Calculated properties

LDA gives rocksalt HfN an electronic density of states near the Fermi level (within about 0.2 eV) of 0.286 states/eV per atom, a mean carrier speed at the Fermi energy of 11.52 10⁵ m/s, a G_H of 179.6 GPa, a modulus of elasticity (Hill average) of 450.8 GPa, a single-crystal elastic constant C11 of 687.7 GPa and a single-crystal elastic constant C12 of 116.3 GPa. When it is measured, the shear modulus is 174 GPa (rock salt), the Young's modulus is 411 GPa (rock salt), the C11 is 679 GPa (295 K, neutron scattering) and the C12 is 119 GPa (rock salt).

PBEsol gives AuAl2 [Fm-3m] (on the lattice of AuGa2) an electronic density of states near the Fermi level (within about 0.2 eV) of 0.307 states/eV per atom and a mean carrier speed at the Fermi energy of 11.02 10⁵ m/s.

PBE predicts that Hg2STe [P4/nmm, No. 129] (at a pressure of 3 GPa) has an electronic density of states near the Fermi level (within about 0.2 eV) of 0.463 states/eV per atom.

PBE predicts that rutile VO2 [P42/mnm] has an electronic density of states near the Fermi level (within about 0.2 eV) of 0.485 states/eV per atom, a spin polarisation of the electronic states near the Fermi level of 90.38 % and a largest on-site spin moment of 0.911 Bohr magnetons.